Q: What does LDA give for tetragonal nickel dioxide [I4/m]?
A: The E_form is -0.96 eV per atom.

Task: estimate the PBE0 result for trigonal gadolinia [P-3m1] (fixed La2O3 cell).
Answer: maximum local spin moment 6.854 Bohr magnetons

Q: What does PET-OMAD-S (machine-learned potential) give for tetragonal ordered Sn0.25Ge0.75 [P-4m2] ((100)-plane biaxial strain: +2%, cell clamped out of plane)?
A: The lowest zone-center optical phonon frequency (negative if imaginary) is 58.53 cm⁻¹.

Task: estimate the PBEsol result for monoclinic In4Te2SeS [Cm].
Answer: E_form -0.32 eV per atom

Task: estimate the PBE result for Ca3PSb [Pmm2] (-1.5% biaxial strain in the (010) plane).
Answer: lowest zone-center optical phonon frequency (negative if imaginary) 59.57 cm⁻¹

Q: What does PBEsol give for hexagonal-diamond Ge [P63/mmc] (remark: without LO-TO splitting)?
A: The top zone-centre optical mode is 286 cm⁻¹.
Measurements on it find a highest zone-centre phonon of 299 cm⁻¹ (4-layer polytype, powder, Raman).

Q: What does HSE03 give for a sheet of barium bismuth telluride (BaBi2Te4) (fixed PbBi2Te4 cell)?
A: The E_vac − E_CBM is 4.20 eV.

Task: estimate the r2SCAN result for In2SeS [Pmn21] (+0.8% biaxial strain in the (001) plane).
Answer: hole conductivity effective mass (directional harmonic mean) 0.622 m_e, strain energy 0.472 meV per atom and mean in-plane normal stress in the tension-positive convention 0.407 GPa

Q: What does r2SCAN+D3(BJ) give for rhombohedral MoSTe [R3m] ([1-100] axis strained uniaxially by -1%) (remark: without LO-TO splitting)?
A: The top zone-centre optical mode is 421 cm⁻¹.

Q: What does PBEsol give for PtAg [P-6m2] (+2.25% uniaxial strain along [0001], other dimensions held)?
A: The calculated bandgap energy is 0.00 eV.

Q: What does rev-vdW-DF2 give for trigonal Sc2GeSb2Se7 [P-3m1] (-1.5% equibiaxial strain in (0001))?
A: The calculated minimum direct band gap is 0.487 eV.

Q: What does r2SCAN+rVV10 give for monoclinic hafnium titanium niobium oxide (Hf2TiNbO8) [Cm] (remark: doubtful: it includes the strain energy of another functional's geometry)?
A: The E_form is -3.40 eV per atom.